DFT results

r2SCAN run on Zn₂TeSe in P4̄m2, neutral Zn-on-Te antisite defect (Zn(Te)), 32-atom cell finished: calculated widest gap in the density of states around E_F = 1.334 eV, calculated E_gap (HOMO-LUMO) = 1.334 eV [lab value: undoped ZnSe0.5Te0.5 (alloy, F-43m): band gap = 2.3 eV]
PBE run on CaNi₂Si₂ in I4/mmm finished: a = 4.002 Å, c = 9.661 Å, theoretical density = 4.586 g/cm³, ⟨d_NN⟩ = 2.468 Å, separation of the closest pair of atoms = 2.311 Å [lab value: a = 3.987, c = 9.672 Å (diffraction)]
r2SCAN run on potassium hexafluorogermanate (K₂GeF₆) in P3̄, neutral F self-interstitial (Fᵢ), 27-atom cell finished: net spin magnetic moment per cell = 1 Bohr magnetons, largest on-site spin moment = 0.638 Bohr magnetons
MACE-MPA-0 (machine-learned potential) run on SnSiO4 in C2221, (110) surface, 5.1 Å film finished: surface energy σ = 0.36 J/m2
PBEsol run on t-tellurium finished: cell volume per atom = 31.8 Å³/atom [lab value: volume = 33.94 Å³/atom (diffraction)]
vdW-DF run on GaAlN2 in P3m1, (11-20) surface, 9.4 Å film finished: calculated min. direct gap = 2.469 eV
LDA run on Ta₃B₂ in P4/mbm, neutral Ta vacancy (V(Ta)) (12-fold site), 30-atom cell, B-rich (remark: doubtful: it includes the strain energy of another functional's geometry) finished: formation energy E_f = 2.78 eV
PBEsol run on α-quartz SiO2 in P3221, (0001) surface, 5.5 Å film finished: valence band maximum below the vacuum level = 8.29 eV [lab value: SiO2 (amorphous): ionisation energy = 9.4 eV]